Calculations on a neutral P interstitial (P_i) in rhombohedral InP3 [No. 166] (32 atoms per supercell) with GGA-PBE yield a largest shift of a host atom of 0.845 Å. With vdW-DF-cx, we obtain for a neutral Br vacancy defect (Vac_Br) in trigonal IrRuBr6 [No. 162] (24 atoms per supercell) a density of states within about 0.4 eV of the Fermi level of 0.516 states/eV per atom. Calculations on a (0001) slab of trigonal Al3Cu2 [No. 164] (20.0 Å thick film) with GGA-PBEsol yield a surface energy of 1.33 J/m2. With revPBE, we obtain for orthorhombic Sn4Pd [No. 68] a volume of 25.9 Å³/atom. As measured, it has a volume of 23.55 Å³/atom (diffraction).